{"formula": "AlGaN2", "sg": "P4/mmm", "case": "-0.5% uniaxial strain along [110]", "xc": "PET-OMat-S+D3(BJ) (machine-learned potential)", "volume [Å3/atom]": 8.9}
{"formula": "SbNbO₄", "sg": "Cmmm", "xc": "MACE-MPA-0 (machine-learned potential)", "volume [Å3/atom]": 14.0, "experiment": "SbNbO4 (Pna21): volume = 13.47 Å³/atom (diffraction)"}
{"formula": "La₂Si₂O₇", "sg": "P2₁/m", "case": "+1% isotropic strain within the (001) plane", "xc": "r2SCAN", "volume [Å3/atom]": 15.0, "experiment": "unstrained La2Si2O7 (P-1): volume = 13.17 Å³/atom (diffraction)"}
{"formula": "CsPbSnI5", "sg": "Fmmm", "xc": "revPBE+D3(BJ)", "volume [Å3/atom]": 40.4}
{"formula": "CuGaO₂ (copper gallium oxide)", "sg": "Cmc2₁", "case": "+1.5% isotropic strain within the (001) plane", "xc": "rev-vdW-DF2", "volume [Å3/atom]": 12.2, "experiment": "unstrained CuGaO2 (R-3m): volume = 11.32 Å³/atom (diffraction)"}
{"formula": "MoW₂NbC₄ (molybdenum tungsten niobium carbide)", "sg": "Pmm2", "case": "under 5 GPa", "xc": "PET-OMat-S (machine-learned potential)", "volume [Å3/atom]": 10.6}
{"formula": "Sc2AlN3", "sg": "P-3m1", "xc": "LAK", "volume [Å3/atom]": 10.6}
{"formula": "CdZn₂Te₃ (cadmium zinc telluride)", "sg": "P6₃mc", "xc": "r2SCAN", "volume [Å3/atom]": 30.7}
{"formula": "Sr₂ZrTiO₆ (strontium zirconium titanium oxide)", "sg": "P4/mmm", "xc": "PBEsol", "volume [Å3/atom]": 13.0}
{"formula": "β-NaFeO2-type ZnGeN₂", "case": "-1% isotropic strain within the (100) plane", "xc": "PBE", "volume [Å3/atom]": 11.6, "experiment": "unstrained ZnGeN2 (Pna21): volume = 11.40 Å³/atom (diffraction)"}
{"formula": "MoCu intermetallic", "sg": "P4/nmm", "xc": "PET-OMat-S (machine-learned potential)", "volume [Å3/atom]": 14.1}
{"formula": "α-Ta₂C", "case": "-1% isotropic strain within the (0001) plane", "xc": "MS2", "volume [Å3/atom]": 13.4, "experiment": "unstrained Ta2C (P-3m1): volume = 13.77 Å³/atom (293 K, diffraction)"}
{"formula": "YRu₂P₂ (yttrium ruthenium phosphide)", "sg": "I4/mmm", "case": "+2% uniaxial deformation along [001]", "xc": "r2SCAN+SOC", "volume [Å3/atom]": 15.8}
{"formula": "C36 Co₂Ti", "case": "-1% uniaxial deformation along [0001]", "xc": "MEAM (force field)", "volume [Å3/atom]": 12.1, "experiment": "unstrained Co2Ti (Fd-3m): volume = 12.55 Å³/atom (diffraction)"}
{"formula": "CdHgSeTe", "sg": "Pmm2", "case": "-1% biaxial strain in the (001) plane", "xc": "PBE", "volume [Å3/atom]": 33.0}
{"formula": "YAlSe3", "sg": "P63/mmc", "xc": "PBEsol", "volume [Å3/atom]": 25.1}
{"formula": "Zn₃CdSSe₃", "sg": "R3m", "xc": "SevenNet-l3i5 (machine-learned potential)", "volume [Å3/atom]": 24.2}
{"formula": "ZnPt intermetallic", "sg": "Pm-3m", "xc": "PBEsol", "volume [Å3/atom]": 13.9, "experiment": "ZnPt (P4/mmm): volume = 14.40 Å³/atom (diffraction)"}
{"formula": "ordered W₀.₈₇₅Mo₀.₁₂₅", "sg": "P-4m2", "case": "+1% uniaxial deformation along [110]", "xc": "PBEsol", "volume [Å3/atom]": 16.0}
{"formula": "FeCo₂Pt intermetallic", "sg": "Pmm2", "case": "+0.8% uniaxial deformation along [010]", "xc": "PBEsol", "volume [Å3/atom]": 12.0}
{"formula": "PdNiOSe", "sg": "Cm", "xc": "LDA", "volume [Å3/atom]": 13.4}
{"formula": "SnZrMoSe₆ (tin zirconium molybdenum selenide)", "sg": "P3m1", "xc": "rev-vdW-DF2", "volume [Å3/atom]": 23.7}
{"formula": "SnTiS₂Se₂", "sg": "P3m1", "xc": "PBE+D3(BJ)", "volume [Å3/atom]": 22.2}
{"formula": "nickelskutterudite (NiAs3)", "sg": "Im-3", "xc": "PBEsol", "volume [Å3/atom]": 17.9}
{"formula": "Mg₃Hf₂O₇ (magnesium hafnium oxide)", "sg": "Cmc2₁", "case": "+1.5% isotropic strain within the (001) plane", "xc": "r2SCAN", "volume [Å3/atom]": 11.4}
{"formula": "Mn₂Fe₅Ni intermetallic", "sg": "Amm2", "xc": "MEAM (force field)", "volume [Å3/atom]": 11.8}
{"formula": "In3BP4", "sg": "P-43m", "case": "at 1.5 GPa", "xc": "PBE", "volume [Å3/atom]": 21.5}
{"formula": "8H-SiC", "sg": "P6₃mc", "xc": "PBE", "volume [Å3/atom]": 10.6, "experiment": "volume = 10.34 Å³/atom (8-layer polytype, diffraction)"}
{"formula": "HfTi₄CN₄", "sg": "R3m", "xc": "PET-OMAD-S (machine-learned potential)", "volume [Å3/atom]": 9.9}
{"formula": "MgCdZn₂O₄ (magnesium cadmium zinc oxide)", "sg": "P1", "case": "P1 site ordering, fraction of unlike pairs = 47%", "xc": "SevenNet-l3i5 (machine-learned potential)", "volume [Å3/atom]": 13.4}
{"formula": "PbSi₄Ge₅", "sg": "I-4m2", "xc": "PBEsol", "volume [Å3/atom]": 22.9}
{"formula": "Mn₃Cu₃ZnAl₅ intermetallic", "sg": "P4mm", "case": "+0.8% uniaxial deformation along [100]", "xc": "PBEsol", "volume [Å3/atom]": 12.7}